## ZnO (zinc oxide)
DFT-PBEsol results
calculated bandgap energy: 0.7 eV
expt.: band gap = 3.37 eV (wurtzite, bulk)

## zinc-blende BeSe [F-43m], on the r2SCAN structure
CAM-B3LYP results
calculated bandgap energy: 6.4 eV
expt.: band gap = 4.2 eV

## Tl3AsS4 [Pnma]
PBE0 results
calculated bandgap energy: 3.3 eV
expt.: band gap = 1.8 eV

## alpha-NaFeO2-type KBiSe2, structure relaxed with r2SCAN+rVV10
CAM-B3LYP results
calculated bandgap energy: 4.1 eV
expt.: band gap = 1.09 eV (powder, diffuse reflectance)

## lanthanum hafnate pyrochlore
r²SCAN0 results
calculated bandgap energy: 7.1 eV
expt.: La2Hf2O7 (Fd-3m): band gap = 5.6 eV (film, photoconductivity)

## InPS4 [I-4], single point on the r2SCAN geometry
PBEsol with ACBN0's U's results
calculated bandgap energy: 3.3 eV
expt.: band gap = 3.44 eV

## green phase BaDy2CuO5
PBE0 results
remark: 4f levels left out
calculated bandgap energy: 4.5 eV

## RbCuZrS3 [Cmcm], on the r2SCAN structure
LAK results
calculated bandgap energy: 0.9 eV
expt.: band gap = 1.44 eV (diffuse reflectance)

## Rb2ZrF6 (rubidium hexafluorozirconate) [P-3m1]
rVV10 results
calculated bandgap energy: 6.7 eV

## Li2SiO3 [Cmc21], on the r2SCAN structure
r²SCANh results
calculated bandgap energy: 7.0 eV

## barium yttrium gallium telluride (Ba2YGaTe5) [Cmc2_1], structure relaxed with r2SCAN+rVV10
PBEsol with ACBN0's U's results
calculated bandgap energy: 0.8 eV
expt.: band gap = 1.08 eV (powder, diffuse reflectance)

## erbium cadmium sulfide (Er2CdS4) [Fd-3m], single point on the r2SCAN geometry
r²SCANh results
remark: 4f levels left out
calculated bandgap energy: 2.2 eV
expt.: band gap = 1.8 eV (spinel)

## SrGa2S4 (strontium thiogallate) [Fddd], single point on the r2SCAN geometry
G0W0 from HSE06 results
calculated bandgap energy: 4.9 eV
expt.: band gap = 4.4 eV (orthorhombic)

## rocksalt strontium sulfide [Fm-3m], structure relaxed with r2SCAN+rVV10
HSE06 with spin-orbit coupling results
calculated bandgap energy: 3.4 eV
expt.: band gap = 4.3 eV (rock salt, indirect)

## IrS2 (iridium disulfide) [Pnma]
r²SCAN0 results
calculated bandgap energy: 2.2 eV
expt.: optical gap = 0.9 eV (orthorhombic, polycrystal, p-type)

## Pb4FeSb6S14 [P2_1/c]
r²SCAN0 results
calculated bandgap energy: 2.8 eV

## spinel cadmium indium sulfide
PBE0 results
calculated bandgap energy: 2.9 eV
expt.: band gap = 2.28 eV (300 K, indirect, absorption)

## FeSi-type osmium monosilicide, single point on the r2SCAN geometry
HSE06 with spin-orbit coupling results
calculated bandgap energy: 0.8 eV
expt.: band gap = 0.34 eV (cubic)

## lanthanum zirconium sulfide (La2ZrS5) [Pnma], single point on the r2SCAN geometry
G0W0 from r²SCAN results
calculated bandgap energy: 2.3 eV

## Ca2AlNbO6 [P21/c]
BLYP results
calculated bandgap energy: 3.5 eV

## K2Mo2O7 (potassium dimolybdate) [P-1]
r²SCAN+D3 results
calculated bandgap energy: 3.8 eV

## rutile magnesium fluoride [P4_2/mnm], single point on the r2SCAN geometry
G0W0 from r²SCAN results
calculated bandgap energy: 12.6 eV
expt.: band gap = 12.0 eV

## Fe2B2O5 (iron pyroborate) [P-1], geometry: r2SCAN+U
r²SCANh results
calculated bandgap energy: 2.5 eV
expt.: band gap = 3.6 eV (absorption edge from diffuse reflectance)

## chalcopyrite CuGaTe2 [I-42d], on the r2SCAN+rVV10 structure
HLE17 results
calculated bandgap energy: 0.8 eV
expt.: band gap = 1.24 eV (chalcopyrite, direct)